DFT results

K2TiF4Cl2 [#12] by PBEsol => mean electronic relative permittivity 2.640, long-wavelength refractive index (mean over directions) 1.625
yttrium scandium oxide YScO4 [#8], (010) biaxial strain, ε = +1% by PBEsol => energy relative to the unstrained cell 1.564 meV/atom, mean in-plane stress, positive in tension 2.198 GPa
gamma-TiAl by PET-OMAD-S (machine-learned potential) => volume 15.8 Å³ per atom
lithium strontium antimonide Li4SrSb2 [#166], sheared by +4.5% between the [1-100] and [0001] axes by PET-OMat-S (machine-learned potential) => lowest optical phonon at the zone centre (negative if imaginary) 62.70 cm⁻¹
Ta2WMo3 [P4/mmm] by r2SCAN-L => volume 16.5 Å³ per atom
MgZrCuAg [F-43m] by r2SCAN => energy of formation -0.13 eV per atom
BeO [P42/mnm], at 2.5 GPa by WC => calculated band gap 7.01 eV [experiment: BeO (wurtzite, P63mc) at ambient pressure: band gap 10.6 eV]
intermetallic AuGa5 [#189] by HSE06 (remark: doubtful: it relaxed to a cell whose proportions differ from the given one's by over 8%) => energy of formation 0.03 eV per atom
magnesium yttrium silver silicide MgYAg2Si2 [#164] by PBEsol => volume 18.2 Å³ per atom
ordered YGa0.5Al0.5 [#123] by PBEsol => energy of formation -0.54 eV per atom
Sc2Zr2CoNiZn2 [#107] by r2SCAN => density of states within about 0.4 eV of the Fermi level 0.739 states/eV per atom, highest zone-centre vibration of the computed cell 254.6 cm⁻¹, energy of mixing from ScZrCoZn and ScZrNiZn in the P4mm structure 38.52 meV/atom
copper selenide Cu3Se2 [#155] by LAK (remark: doubtful: it includes the strain energy of another functional's geometry) => energy of formation -0.16 eV per atom [experiment: Cu3Se2 (P-421m): formation enthalpy -96.8 kJ/mol (298.15 K, mean of direct synthesis calorimetry and electrochemical cell results)]
BiGaO3 [Pcca] by PBEsol (remark: without LO-TO splitting) => top optical phonon 704 cm⁻¹
YbCo2 [Fd-3m], +1% biaxial strain in the (001) plane by LDA (remark: 4f moments left out) => density of states within about 0.2 eV of the Fermi level 1.432 states/eV per atom, spin polarisation near the Fermi level -60.48 %, largest spin moment on one atom 0.701 μB
La6Sb3Se2S [C2/m], +1.5% uniaxial strain along [010] by r2SCAN => longest distance from La to its first shell of neighbours 3.214 Å, mean transverse strain -0.150 %
sodium silver fluoride NaAgF2 [#11], +2% strain along the [100] axis, no transverse cell relaxation by DD-RSH-CAM => calculated band gap 5.65 eV
cadmium mercury selenide CdHg2Se3 [#156] by HSE06 (remark: doubtful: it includes the strain energy of another functional's geometry) => energy of formation -0.45 eV per atom
zirconium zinc nitride Zr2ZnN [#12] by LDA => density of states within about 0.4 eV of the Fermi level 0.514 states/eV per atom
GdMoN3 [Cmcm] by PBEsol => lowest optical phonon at the zone centre (negative if imaginary) 83.72 cm⁻¹
intermetallic MgYInCu [#216] by HSE06 => calculated band gap 0.00 eV
intermetallic WCu2Ni [#123], constrained to the WRu2Ni lattice by r2SCAN (remark: without LO-TO splitting) => top optical phonon 213 cm⁻¹
intermetallic LaCeIr2Ga6 [#38], +2% (001) biaxial strain, out-of-plane dimension fixed by HSE06 => density of states within about 0.2 eV of the Fermi level 0.582 states/eV per atom, energy relative to the unstrained cell 8.349 meV/atom, mean in-plane stress, positive in tension 3.308 GPa
chalcopyrite-type ZnSnSb2, uniaxial [110] strain of -1% by HSE06 => calculated smallest direct gap 0.463 eV [experiment: unstrained ZnSnSb2 (chalcopyrite, I-42d): band gap 0.4 eV]
intermetallic MnAl5 [#189], (0001) biaxial strain, ε = +1% by SCAN => volume 14.2 Å³ per atom